Calculated properties

When Zr₂Hf₄SeS [Amm2] is calculated with r2SCAN, the cell volume per atom is 19.6 Å³ per atom.
When Ta₁₁Nb [Cmmm] is calculated with SevenNet-l3i5 (machine-learned potential), the cell volume per atom is 18.3 Å³ per atom.
We ran r2SCAN-L on Y₄BS₃ [Cmmm] and found that its cell volume per atom is 20.7 Å³ per atom.
When BaLaSb [I4/mmm] is calculated with WC, the cell volume per atom is 37.0 Å³ per atom.
We ran r2SCAN+rVV10 on CoPd₃Se₆ [R-3] and found that its cell volume per atom is 19.2 Å³ per atom.
When Fe10Co12AlIn [C2/m] is calculated with r2SCAN, the cell volume per atom is 11.8 Å³ per atom.
When geikielite (MgTiO₃) is calculated with HSE06, the cell volume per atom is 10.2 Å³ per atom. Measurements on it find a volume of 10.25 Å³/atom (diffraction).
When Cs3Au2Br [P4/mmm] is calculated with PET-OMat-S (machine-learned potential), the cell volume per atom is 42.2 Å³ per atom.